Computed values

Compound	Space group	Case	lab value	Method	Remark	Result
orthorhombic Bi2 Ra2 Tl1	Immm	-	-	r²SCAN+rVV10	-	net moment 0.00 μB per atom
trigonal Li1 O8 Re2 Tl1	P-3	-	-	r²SCAN+rVV10	without LO-TO splitting	top optical phonon 1011 cm⁻¹
Ba3InS4Cl	I4/mcm	-	volume 27.93 Å³/atom (296 K, diffraction)	r²SCAN+rVV10	-	volume 27.9 Å³ per atom
monoclinic Be2 Ge1 O4	P21/c	temperature: 300, bands: hse06, carriers: electrons, doping: 19	-	strained cells' stresses (r²SCAN)	-	longitudinal modulus, as AMSET was given it 222 GPa
monoclinic Ag2 Bi1 Cl6 Na1	C2/m	-	-	r²SCAN+rVV10	-	density 4.37 g/cm³; energy above competing phases 17 meV/atom; cohesive energy 2.94 eV/atom
PbMo6S8 Chevrel phase	-	-	-	r²SCAN	the magnetic order is undecided	net moment 0.10 μB per atom
rhombohedral Ge1 I6 Pb1 Tl2	R3	-	-	optB86b-vdW	-	volume 42.2 Å³ per atom
orthorhombic As1 Au1 K2	Cmme	-	-	r²SCAN+rVV10	-	energy of formation -0.50 eV per atom